Calculated properties

Compound & Space group & System & experiment & Functional & Remark & Result \\
\hline
hexagonal IrLiAsP & P6$_3$mc & - & - & DFT-r2SCAN & - & bulk modulus 132 GPa \\
trigonal yttrium oxide (Y$_3$O$_2$) & P$\bar{3}$m1 & - & - & DFT-r2SCAN & - & formation energy -2.42 eV per atom \\
rhombohedral thallium lead selenide (Tl$_2$Pb$_2$Se$_3$) & R$\bar{3}$m & - & - & r²SCAN+rVV10 & - & volume 30.0 Å³ per atom \\
rhombohedral Sc$_2$GeSe & R$\bar{3}$m & - & - & DFT-r2SCAN & - & volume 20.9 Å³ per atom \\
Mg5O4Te & P-421m & - & - & G0W0@r²SCAN & - & computed excess of the least direct gap over the band gap by G0W0, before the exciton 0.03 eV \\
monoclinic K$_{19}$BaOC$_8$N$_{16}$F$_3$ & Cm & - & - & derived from HSE06, and from the study of self-trapping (r²SCAN+rVV10, with the carrier's self-interaction removed), with any spin-orbit correction & - & computed band gap, with any spin-orbit shift, less the depth of the self-trapped hole's level 2.85 eV \\
CsSrBr3 & Pnma & - & - & an estimate of Ce³⁺'s light (r²SCAN+U ΔSCF and a learned potential's force constants, scaled to measurement) & - & estimated energy of Ce³⁺'s 5d-4f emission 3.47 eV \\
rhombohedral ZnLuAsO & R$\bar{3}$m & - & - & DFT-HSE06 & - & computed band gap 1.16 eV \\
orthorhombic lithium beryllium indium telluride (LiBe$_2$InTe$_4$) & Pmn2$_1$ & point defect Na$_{\mathrm{Be}}$ & - & a hydrogen-like model (on r²SCAN's band mass) & a hydrogen-like estimate & defect's deepest level, from the nearer band edge 0.07 eV; defect's acceptor level, above the valence-band top 0.07 eV \\
Ga2Al4O9 & P-3c1 & - & - & DFT-r2SCAN & - & volume 8.9 Å³ per atom \\
cubic calcium tin fluoride (CaSnF$_6$) & Fm$\bar{3}$m & - & - & DD-r²SCANH with spin-orbit coupling & - & computed band gap 12.76 eV \\
tetragonal Bi$_2$Al$_2$ZnZr$_{11}$Ba$_2$ & I4/mmm & - & - & DFT-r2SCAN & - & net magnetic moment 0.00 μB per atom \\
VO$_2$(M1) & P2$_1$/c & - & bulk modulus 194 GPa (monoclinic M1, single crystal, 300 K, single-crystal XRD equation of state) & r²SCAN+U & - & bulk modulus 197 GPa \\
orthorhombic tantalum tungsten silicide (Ta$_3$WSi$_2$) & Fmm2 & (100) slab & - & DFT-r2SCAN & - & work function 4.46 eV \\
Tc3C2 & Cmcm & dilute O solute & - & DFT-r2SCAN & - & heat of solution of O on C's site -1.63 eV; heat of solution of O on C's site at saturation 0.81 eV; change of volume by one atom of O on C's site 1.8 Å³ \\
TlSe-type TlInS2 & I4/mcm & (110) surface & - & r²SCAN+rVV10 & - & surface energy 0.31 J/m² \\